## Cr3Si-type V₃Pt, +1.5% uniaxial strain along [110], other dimensions held
CHGNet 0.3.0 (machine-learned potential) results
remark: without LO-TO splitting
ω_max(Γ): 191 cm⁻¹

## W7Ge in Pm-3
PBEsol results
calculated electronic band gap: 0.0 eV

## TaNb₃Mo₄ in Pmmm
r2SCAN results
unit-cell edge length a: 3.218 angstrom
b-axis lattice constant: 4.551 angstrom
lattice parameter c: 9.101 angstrom
crystallographic density D_x: 10.51 g/cm^3
nearest-neighbor distance averaged over all atoms: 2.783 angstrom
shortest bond length from Mo to its first coordination sphere: 2.780 angstrom

## BaRuCuGe₂ in I4̄m2
r2SCAN results
density of states within about 0.2 eV of the Fermi energy: 0.554 states/eV per atom
orientationally averaged unscreened plasma frequency: 3.420 eV
ab-plane unscreened plasma frequency: 4.060 eV
c-axis unscreened plasma energy: 1.452 eV
bulk resistivity × MFP, directional mean: 19.74 10⁻¹⁶ Ω m²
in-plane ρλ product: 14.08 10⁻¹⁶ Ω m²

## SrIrZn₂ in R3m, -4.5% biaxial strain in the (0001) plane
SevenNet-l3i5 (machine-learned potential) results
strain energy: 55.74 meV/atom
mean in-plane stress (negative in compression): -8.625 GPa

## Li₂CdGeSe₂Te₂ in Fmm2, +2% biaxial strain in the (010) plane
LDA results
strain energy: 3.846 meV/atom
mean in-plane stress (negative in compression): 1.228 GPa

## rutile-type zirconium dioxide
MACE-MPA-0 (machine-learned potential) results
remark: without LO-TO splitting
ω_max(Γ): 721 cm⁻¹
experiment: ZrO2 (monoclinic, P21/c): highest zone-centre phonon = 753 cm⁻¹ (powder, Raman spectroscopy)

## Si₇Ge₉ in P3m1
GFN1-xTB (tight binding) results
lowest ω_opt(Γ) (< 0 if imaginary): 30.74 cm⁻¹

## RbK₃AuICl₂ in Pm
PBEsol results
atomic volume: 36 Å^3/atom

## Mg₂TeF₂ in I4/mmm
HSE06 results
density of states within about 0.2 eV of the Fermi energy: 0.086 states/eV per atom

## Sr₂MnSnO₆ in I4/m, +1.2% biaxial strain in the (001) plane
r²SCAN+rVV10 results
largest local spin magnetic moment μ_spin: 2.615 Bohr magnetons
strain energy: 3.473 meV/atom
mean in-plane stress (negative in compression): 3.812 GPa

## Ba2IrNiO6 in Fm-3m, +1% biaxial strain in the (001) plane
HSE06 results
largest local spin magnetic moment μ_spin: 1.793 Bohr magnetons
strain energy: 1.714 meV/atom

## Ta₅Pt₃ in Cmmm
PBEsol results
E_f: -0.5 eV/atom

## AgH in P63/mmc
HISS results
lowest ω_opt(Γ) (< 0 if imaginary): -1187 cm⁻¹

## C49 titanium disilicide, +3% uniaxial strain along [001]
HSE06 results
lowest ω_opt(Γ) (< 0 if imaginary): 196.4 cm⁻¹

## BeZnTe₂ in Cm
PBEsol results
calculated electronic band gap: 1.9 eV

## MgTa2Zr in P4mm
LDA results
E_f: 0.2 eV/atom

## Co8N in Fm-3m
PBEsol results
lowest ω_opt(Γ) (< 0 if imaginary): 119.1 cm⁻¹

## Ti₃Mn₂Fe in P4/mmm, -3% biaxial strain in the (001) plane
LDA results
density of states within about 0.2 eV of the Fermi energy: 0.856 states/eV per atom
largest local spin magnetic moment μ_spin: 0.000 Bohr magnetons

## Ca3As2 in P-3m1
PBEsol results
E_f: -1.2 eV/atom

## Sb₃GaS₃Se₃ in R3
PBEsol results
CBM effective mass: 0.62 m0

## Mg₃Rh₂PdIn₃ in P6̄2m
PET-OMat-S (machine-learned potential) results
B_0: 87 GPa

## Hf4Mn in I4/m
r2SCAN results
atomic volume: 20 Å^3/atom

## Ca₅NbO₆ in C2/m, +2.4% uniaxial strain along [100]
PBEsol results
atomic volume: 13 Å^3/atom

## Sc₂NbGaC in P4/mmm
BEEF-vdW results
density of states within about 0.2 eV of the Fermi energy: 0.634 states/eV per atom

## CsRb3Fe2O4 in Amm2
PBEsol results
atomic volume: 23 Å^3/atom

## CaTlInBrCl3 in Cm
r2SCAN results
remark: doubtful
hole effective mass (harmonic mean over directions): 2.904 m0

## LiZrIrGe in F4̄3m
r2SCAN results
E_f: -0.9 eV/atom

## ZrNb₂N in P4/nmm
TM results
E_f: -0.9 eV/atom

## Zr2GaC in R-3m
r2SCAN results
electrical resistivity at 300 K: 23 μΩ cm

## Sc₆SnSi₂Te₃ in C2/m
HSE06 results
calculated electronic band gap: 0.0 eV

## HfZrZnIn in I4/mmm
PET-OMAD-S (machine-learned potential) results
atomic volume: 19 Å^3/atom